Calculated properties

crystal & space group & case & expt. & method & remark & result \\
\hline
SiGe9 & Imm2 & -0.5% biaxial strain in the (100) plane & - & Tersoff (force field) & - & strain energy Es 0.631 meV per atom; average in-plane stress (tensile positive) -0.916 GPa \\
Pb2HfRuO6 & Fm-3m & +1.5% uniaxial strain along [110] & - & MACE-MPA-0 (machine-learned potential) & - & strain energy Es 1.420 meV per atom; stress along the uniaxial loading direction (positive for tension) 2.236 GPa \\
tetragonal PbTiO3 & P4mm & +2.4% uniaxial strain along [100], other dimensions held & unstrained PbTiO3 (tetragonal, P4mm): highest zone-centre phonon = 794 cm⁻¹ (single crystal, A1(LO3) mode, Raman) & PBE & without LO-TO splitting & highest Γ-point phonon frequency 760 cm⁻¹ \\
TaVO5 & I4mm, tetragonal & - & TaVO5 (Pnma): volume = 16.19 Å³/atom (diffraction) & PBE & - & mean atomic volume 17.2 Å3/atom \\
SrPbTi2O6 & P4/mmm, tetragonal & +1% biaxial strain in the (001) plane & - & HSE03 & - & calculated minimum vertical band gap 3.181 eV \\
Fe4Pt & I4/mmm & - & - & r²SCAN & - & total magnetic moment per atom 2.40 μ_B/atom \\
CaPbHf2O6 & Pmm2, orthorhombic & - & - & PBE0@PBE & - & calculated minimum vertical band gap 5.396 eV \\
SbPF10 & P-1 & on the lattice of BiPF10 & - & PBE0@PBE & - & calculated minimum vertical band gap 7.242 eV \\
GaAlNAs & Pmm2, orthorhombic & -0.75% uniaxial strain along [100] & - & LDA & - & calculated band gap 0.00 eV \\
TaWNi6 & P-6m2 & -2.4% biaxial strain in the (0001) plane & - & PET-OMat-S (machine-learned potential) & - & strain energy Es 22.23 meV per atom; average in-plane stress (tensile positive) -12.88 GPa \\
MnAgGe & I4/mmm, tetragonal & - & - & PET-OMat-S (machine-learned potential) & without LO-TO splitting & highest Γ-point phonon frequency 219 cm⁻¹ \\
MgZn2O3 & P3m1, trigonal & - & MgZn2O3 (alloy, P63mc): band gap = 3.99 eV (film, optical transmission) & HSE06@PBE & - & calculated band gap 2.87 eV \\
CoFe3B4 & Pm & - & - & PBE & - & DOS within ~0.2 eV of EF 0.695 states/eV per atom; near-EF spin polarization -71.72 %; max. atomic spin moment ms 1.293 μ_B \\
vacancy-ordered double perovskite rubidium hexachlorotitanate & Fm-3m, cubic & - & - & HSEsol & - & calculated band gap 3.46 eV \\
NaLiI6O16 & P-4, tetragonal & +1.6% biaxial strain in the (100) plane, other dimensions held & - & r2SCAN+D3(BJ)-ATM & doubtful & electron band mass 1.28 mₑ \\
boron antimonide & P-6m2, hexagonal & - & - & rev-vdW-DF2 & - & softest optical mode frequency at q = 0 (negative if unstable) -167.4 cm⁻¹ \\
TiAl3O6 & R3, rhombohedral & +2.25% biaxial strain in the (0001) plane & - & r²SCAN & - & DOS within ~0.2 eV of EF 0.428 states/eV per atom; near-EF spin polarization 100 %; max. atomic spin moment ms 0.712 μ_B \\
Sb2WO6 & Aea2 & +4.5% biaxial strain in the (010) plane & Sb2WO6 (P-1): band gap = 2.38 eV (nanostructure, UV-vis absorption edge of a suspension) & PBEsol & - & calculated minimum vertical band gap 1.988 eV \\
Ca2AgSn & Amm2 & -1.2% biaxial strain in the (100) plane & - & revPBE & - & calculated band gap 0.00 eV \\
BaPbZr2O6 & P4/mmm & +1.6% uniaxial strain along [001] & - & RPBE & - & calculated minimum vertical band gap 3.472 eV \\
CoAg & Pm-3m, cubic & - & - & SevenNet-l3i5 (machine-learned potential) & - & mean atomic volume 14.8 Å3/atom \\
GaAlN2 & P3m1 & +2.4% biaxial strain in the (0001) plane, other dimensions held & - & GLLB-SC & - & electron band mass 0.24 mₑ \\
33R-SiC & R3m & +3% uniaxial strain along [11-20], other dimensions held & unstrained SiC (phase not stated): electron mass = 0.6 m_e (mean value) & PBEsol & doubtful: the result may have an error that comes from the set-up or the analysis & electron band mass 0.45 mₑ \\
cubic double perovskite strontium magnesium tungstate & - & at 2 GPa & - & PBE & doubtful & electron band mass 1.12 mₑ \\